DFT results

beta-GaS
functional: HSE06@PBE
computed band gap Eg: 2.25 eV
measured: band gap = 2.59 eV (beta polytype, hexagonal, 77 K)

Sn3PtSe8 in C2/m, biaxial ε∥ = -1%, (001) plane
functional: HSE06@PBE
computed band gap Eg: 0.81 eV

CSiO4 in P-3m1
functional: HSE06 hybrid DFT
computed band gap Eg: 3.80 eV

AgIn2Sn2 in I4mm
functional: PBE+D3(BJ)
computed band gap Eg: 0.00 eV

sphalerite (ZnS)
functional: DFT (PBEsol)
computed band gap Eg: 2.09 eV
measured: band gap = 3.68 eV (cubic, 298 K)

ScAl3O6 in P-3m1
functional: DFT-LDA
computed band gap Eg: 3.97 eV

AlPO4 in I-4
functional: DFT (PBEsol)
computed band gap Eg: 5.79 eV
measured: AlPO4 (phase not stated): optical gap = 8.1 eV

KLaHf2O6 in P4/mmm
functional: HSE06 hybrid DFT
computed band gap Eg: 4.91 eV

Sn2S3Te in P3m1
functional: DFT (PBEsol)
computed band gap Eg: 0.00 eV

CdMnSe2 in Pm, +3% biaxial strain in the (100) plane, other dimensions held
functional: PBE0
computed band gap Eg: 2.69 eV

VTiO4 in Cmmm
functional: r2SCAN meta-GGA
computed band gap Eg: 0.00 eV

Sc3Ga2N5 in I4/mmm, biaxial ε∥ = +2.4%, (001) plane
functional: HSE06 hybrid DFT
computed band gap Eg: 1.57 eV

Sn3GeTe4 in R3m, biaxial ε∥ = +1.2%, (10-10) plane
functional: PBE0
computed band gap Eg: 0.88 eV

Hf3ZrO8 in P1, biaxial ε∥ = +0.75%, (001) plane
functional: SCAN
computed band gap Eg: 4.54 eV

2H-AlN
functional: GW (G0W0 from PBE)
computed band gap Eg: 5.85 eV
measured: band gap = 6.2 eV (2H, 300 K)

In2GaP3 in P3m1, +2% biaxial strain in the (0001) plane
functional: DFT (PBEsol)
computed band gap Eg: 0.30 eV

SnWO5 in I4mm, pressure: 15 GPa
functional: r2SCAN meta-GGA
computed band gap Eg: 2.17 eV

Ta2NbVO10 in Pmm2
functional: DFT (PBE)
computed band gap Eg: 0.86 eV

ScPb2AsS6 in Fm-3m
functional: HSE06 hybrid DFT
computed band gap Eg: 0.00 eV

Al4SeS3 in Pm
functional: HSE06@PBE
computed band gap Eg: 2.50 eV

PdPt2Co3O6 in C2/m
functional: DFT-LDA
computed band gap Eg: 0.00 eV

InGaAs2 in P3m1, +1.5% biaxial strain in the (11-20) plane, other dimensions held
functional: mBJ
computed band gap Eg: 0.37 eV
measured: Ga0.5In0.5As (alloy): band gap = 0.8 eV (polycrystal, 100 K, direct, n = 5e16 to 2.5e18 cm-3, photoconductivity)

ScGa2BN4 in P3m1
functional: r2SCAN meta-GGA
computed band gap Eg: 2.48 eV

InGaPAs in R3m, biaxial ε∥ = -2.4%, (0001) plane
functional: DFT (PBEsol)
remark: doubtful: so small a gap may close between the k-points
computed band gap Eg: 0.02 eV